compound & space group & case & experiment & method & remark & result \\
\hline
ordered Rb$_{0.25}$Li$_{1.75}$O & P$\bar{4}$3m, No. 215 & - & - & MGGAC & - & conduction-band effective mass 0.65 m0 \\
C54 TiSi$_{2}$ & - & +2.4% strain along the [100] axis, no transverse cell relaxation & - & LDA & - & density of electronic states g(E) within roughly 0.2 eV on either side of the Fermi level 0.375 states/eV per atom \\
TaV2S5Se & P3m1 & - & - & LDA & - & spin polarisation of the electronic states near the Fermi level -2.30 %; highest spin magnetic moment among all atomic sites 0.238 μ_B \\
Cd2SnSiAs4 & I-42m & +3.6% uniaxial strain along [100] & - & LDA & - & density of electronic states g(E) within roughly 0.2 eV on either side of the Fermi level 0.099 states/eV per atom; strain-induced change in total energy 5.036 meV per atom; stress along the uniaxial loading direction (positive for tension) 1.816 GPa \\
AuRb$_{2}$I & R3m, No. 160 & - & - & r2SCAN+D3(BJ) & - & calculated electronic band gap 3.18 eV \\
Rh$_{4}$ScMg & F$\bar{4}$3m, No. 216 & - & - & TM & - & cell volume per atom 16.0 A^3/atom \\
Zn$_{3}$Si & Cmmm, No. 65 & - & - & r2SCAN+SOC & - & density of electronic states g(E) within roughly 0.2 eV on either side of the Fermi level 0.264 states/eV per atom; mean Fermi velocity ⟨v$_{F}$⟩ 13.94 10⁵ m/s \\
FeBiB$_{2}$O$_{6}$ & R$\bar{3}$, No. 148 & in the YFeB$_{2}$O$_{6}$ lattice & - & r²SCAN & - & net magnetic moment μ 0.50 μB/atom \\
AlHf$_{4}$SiC$_{2}$ & P$\bar{6}$m2, No. 187 & in the Ti$_{4}$AlSiC$_{2}$ lattice & - & r²SCAN & - & ρ(300 K) 15.3 micro-ohm cm \\
Te & P3$_{1}$21, No. 152 & uniaxial [0001] strain of +1% & unstrained Te (P3121): volume 33.94 Å³/atom (diffraction) & PBEsol+D3(BJ) & doubtful: it relaxed to a cell whose proportions differ from the given one's by over 8% & cell volume per atom 30.9 A^3/atom \\
Zn$_{2}$Cd$_{4}$Se$_{2}$Te$_{3}$S & P1, No. 1 & - & - & HSE06 & - & lowest zone-center optical phonon frequency (negative if imaginary) 37.43 cm⁻¹ \\
Tl$_{2}$H$_{2}$I$_{3}$Br & Fmm2, No. 42 & ε$_{biax}$ = +0.5% in the (001) plane & - & SCAN+rVV10 & - & strain-induced change in total energy 0.112 meV per atom; mean in-plane stress σ$_{∥}$ (positive = tensile) 0.172 GPa \\
Y2Ag3Pt3P2 & Fmm2 & - & - & PBEsol & - & longitudinal wave velocity of the polycrystalline aggregate 4.271 km/s; S-wave velocity of the polycrystalline material 2.163 km/s; Debye temperature from elastic constants 275.8 K \\
Zr2S3Se & C2/m & - & - & HISS & - & calculated minimum direct energy gap 1.844 eV \\
PtCs$_{2}$F$_{2}$Br$_{2}$ & Pmm2, No. 25 & - & - & HSE06 & doubtful & hole effective mass (harmonic mean over directions) 5.082 m0 \\
RhFr$_{2}$F$_{5}$ & P4/mmm, No. 123 & -3% equibiaxial strain in (001), other strain components zero & - & HSE06 & - & calculated electronic band gap 2.40 eV \\
AuPdZr$_{2}$ & P4/mmm, No. 123 & - & - & MS-PBEl & - & density of electronic states g(E) within roughly 0.2 eV on either side of the Fermi level 0.985 states/eV per atom; mean Fermi velocity ⟨v$_{F}$⟩ 5.177 10⁵ m/s \\
Ga$_{3}$GdO$_{6}$ & C2/m, No. 12 & - & - & r²SCAN & - & calculated electronic band gap 3.14 eV \\
Pb$_{2}$ZnCdSb$_{4}$ & I$\bar{4}$, No. 82 & - & - & HSE06 & - & density of electronic states g(E) within roughly 0.2 eV on either side of the Fermi level 0.032 states/eV per atom \\
Zr2AuGa & I4/mmm & - & - & PBEsol & - & elastic constant C$_{13}$ 117.6 GPa; elastic constant C$_{33}$ 204.1 GPa; elastic constant C$_{44}$ 81.72 GPa; unscreened plasma frequency along c 4.133 eV; orientation-averaged ρλ product 8.645 10⁻¹⁶ Ω m²; ρλ perpendicular to the c-axis 7.058 10⁻¹⁶ Ω m² \\
Sc$_{2}$SrO$_{4}$ & Cmcm, No. 63 & - & - & AK13 & - & average ε$_{∞}$ 4.172; directionally averaged long-wavelength refractive index 2.042 \\
BaHN & I4mm & - & - & r2SCAN+D3(BJ) & - & cell volume per atom 17.2 A^3/atom \\
PtIrNb$_{6}$ & Pm$\bar{3}$, No. 200 & - & - & PET-OMAD-S (machine-learned potential) & - & ΔE$_{f}$ -0.42 eV atom⁻¹ \\
diamond-cubic Ge & Fd$\bar{3}$m, No. 227 & - & volume 22.64 Å³/atom (298 K, diffraction) & PBEsol & - & cell volume per atom 22.9 A^3/atom \\